compound; system; functional; theoretical energy band gap [eV]; observed
alpha-lithium gallate(11-20) slab; 7.3 Å film; HSE06@PBE; 4.12; LiGaO2 (Pna21): optical gap 5.6 eV (at an unstated temperature, on a sample made by ion exchange)